First-principles data

formula & space group & system & method & remark & result & experimental value \\
\hline
Cd$_3$S$_2$Se & P3m1, No. 156 & - & Stillinger-Weber (force field) & - & elastic modulus C$_{44}$ 35.12 GPa; ν$_H$ 0.235; longitudinal sound speed in the polycrystalline material 4.590 km s⁻¹; S-wave velocity of the polycrystalline material 2.702 km s⁻¹; θ$_D$^el 301.9 K & - \\
Cs$_4$ClBr$_3$ & Cmmm, No. 65 & -1% equibiaxial strain in (001) & PET-MAD-S 1.6 (machine-learned potential) & - & strain-induced change in total energy 0.889 meV atom⁻¹; mean biaxial stress (tension positive) -0.375 GPa & - \\
Ti$_2$SiO$_6$ & C2, No. 5 & uniaxial strain ∥ [001]: -1% & rigid-ion Morse (force field) & - & strain-induced change in total energy 0.177 meV atom⁻¹; applied uniaxial stress (σ > 0 for tension) -0.346 GPa & - \\
TiWS$_2$Se$_2$ & - & isolated sheet & DFT (LDA) & - & density of states within about 0.2 eV of the Fermi energy 0.566 states/eV per atom & - \\
Bi$_3$Sb$_5$ & R3m, No. 160 & - & PET-OMat-S+D3(BJ) (machine-learned potential) & - & Voigt–Reuss–Hill shear modulus 19.45 GPa; VRH Young's modulus 49.92 GPa; elastic modulus C$_{11}$ 72.67 GPa; elastic modulus C$_{12}$ 24.91 GPa; elastic modulus C$_{13}$ 26.35 GPa; elastic modulus C$_{33}$ 50.21 GPa & - \\
BaPbNb$_2$O$_6$ & P4/mmm, No. 123 & - & MACE-MPA-0 (machine-learned potential) & - & Voigt–Reuss–Hill shear modulus 56.63 GPa; VRH Young's modulus 152.7 GPa; elastic modulus C$_{11}$ 285.8 GPa; elastic modulus C$_{12}$ 110.3 GPa; elastic modulus C$_{13}$ 114.4 GPa; elastic modulus C$_{33}$ 257.9 GPa & - \\
W3MoCrN5 & P3m1 & +1% uniaxial strain along [0001] & DFT-PBEsol & doubtful & max. atomic spin moment m$_s$ 0.491 Bohr magnetons & - \\
BaSrTi2O6 & R3m & +2% biaxial strain in the (0001) plane & rigid-ion Morse (force field) & doubtful & strain-induced change in total energy 11.19 meV atom⁻¹; mean biaxial stress (tension positive) 6.936 GPa & - \\
Ti$_4$CN$_3$ & R$\bar{3}$m, No. 166 & - & DFT-PBEsol & - & density of states within about 0.2 eV of the Fermi energy 0.360 states/eV per atom & - \\
SnPt$_3$SSe$_7$ & P3m1, No. 156 & +2.4% equibiaxial strain in (0001), other strain components zero & PBE+D3(BJ) & - & average nearest-neighbor distance 2.583 angstrom; shortest Se–X distance (X in the first shell) 2.547 angstrom; first-shell Se bond distance (max.) 2.740 angstrom & - \\
BaPbTi$_2$O$_6$ & P4/mmm, No. 123 & -0.75% equibiaxial strain in (001) & LAK & - & theoretical electronic band gap 2.44 eV & - \\
Lu$_2$TaNbO$_8$ & C2, No. 5 & - & HSE06@PBE & - & theoretical electronic band gap 5.66 eV & - \\
3R-molybdenum(IV) sulfide & - & under 2 GPa pressure & GFN1-xTB (tight binding) & doubtful: it relaxed to a cell whose proportions differ from the given one's by over 8% & lowest zone-center optical phonon frequency (negative if imaginary) 244.9 cm^-1 & - \\
WRe$_3$O$_{12}$ & Pmm2, No. 25 & uniaxial strain ∥ [100]: +1.6% & rVV10 & - & unit-cell parameter a 3.835 angstrom; lattice constant b 3.794 angstrom; lattice parameter c 13.87 angstrom; density 7.687 g/cc; average nearest-neighbor distance 1.826 angstrom; shortest W–X distance (X in the first shell) 1.713 angstrom & - \\
SnGe3Se2Te2 & Pm & -1% biaxial strain in the (001) plane & rev-vdW-DF2 & - & cell volume per atom 26.6 Å3/atom & - \\
RhCu2 & I4/mmm & - & DFT-PBE & doubtful & max. atomic spin moment m$_s$ 0.211 Bohr magnetons & - \\
α-sodium trioxovanadate(V) & - & +1% equibiaxial strain in (001) & revPBE & - & theoretical electronic band gap 3.19 eV & unstrained NaVO3 (C2/c): band gap 3.1 eV (powder, 295 K, diffuse reflectance) \\
ZrTiSi$_2$ & Pmmm, No. 47 & under 8 GPa pressure & DFT (r2SCAN) & doubtful: the k-mesh, or the interpolation on it, may be too coarse & density of states within about 0.2 eV of the Fermi energy 0.434 states/eV per atom; average Fermi velocity 5.662 10⁵ m/s & - \\
NbTi3C4 & Pmmm & -1.2% biaxial strain in the (001) plane & DFT (LDA) & doubtful: the k-mesh, or the interpolation on it, may be too coarse & density of states within about 0.2 eV of the Fermi energy 0.245 states/eV per atom & - \\
WMo$_3$Se$_2$Te$_6$ & Pm, No. 6 & +0.5% equibiaxial strain in (001) & rev-vdW-DF2 & - & theoretical E$_g$ (direct) 0.851 eV & - \\
PtNiCu$_2$ & Cm, No. 8 & - & DFT-PBE & - & density of states within about 0.2 eV of the Fermi energy 0.878 states/eV per atom; average Fermi velocity 2.757 10⁵ m/s; max. atomic spin moment m$_s$ 0.197 Bohr magnetons & - \\
rock-salt hafnium monocarbide & Fm$\bar{3}$m, No. 225 & uniaxial strain ∥ [001]: +1.5% & DFT (r2SCAN) & without LO-TO splitting & maximum zone-center phonon frequency (no LO-TO splitting) 428 cm^-1 & - \\
Bi$_2$InSb$_3$S$_9$ & - & isolated sheet & HSE06@PBE & - & theoretical electronic band gap 1.31 eV & - \\
K2NiF4 & I4/mmm & - & DFT (LDA) & - & max. atomic spin moment m$_s$ 1.671 Bohr magnetons & ordered moment 2 μB (K2NiF4 type, for Ni) \\
TiSTe & - & isolated sheet, +1% in-plane biaxial strain & DFT (r2SCAN) & - & workfunction 5.03 eV & - \\
Ta2NbN3 & P-6 & -3.6% biaxial strain in the (0001) plane & PET-OMat-S (machine-learned potential) & - & cell volume per atom 11.1 Å3/atom & - \\
Fe$_4$Co$_3$Pt & P4/mmm, No. 123 & - & DFT-PBE & - & total magnetic moment per atom 2.10 Bohr magnetons per atom & - \\
SnGeBi4Se8 & C2/m & - & GFN1-xTB (tight binding) & - & cell volume per atom 24.2 Å3/atom & - \\
Fe2O3 & R-3c & +1.5% biaxial strain in the (10-10) plane & rigid-ion Morse (force field) & - & strain-induced change in total energy 5.139 meV atom⁻¹; mean biaxial stress (tension positive) 5.705 GPa & - \\
Al4P2AsSb & Pmm2 & - & CHGNet 0.3.0+D3(BJ) (machine-learned potential) & - & lowest zone-center optical phonon frequency (negative if imaginary) 30.19 cm^-1 & - \\
Mo2SSeTe2 & P3m1 & +1% biaxial strain in the (0001) plane & PBE0 & doubtful & theoretical electronic band gap 1.03 eV & - \\
Ga$_3$AlO$_6$ & Cm, No. 8 & uniaxial strain ∥ [001]: -1.5% & DFT-PBEsol & - & unit-cell parameter a 12.29 angstrom; lattice constant b 3.024 angstrom; lattice parameter c 5.681 angstrom; density 5.361 g/cc; average nearest-neighbor distance 1.832 angstrom; shortest Ga–X distance (X in the first shell) 1.820 angstrom & - \\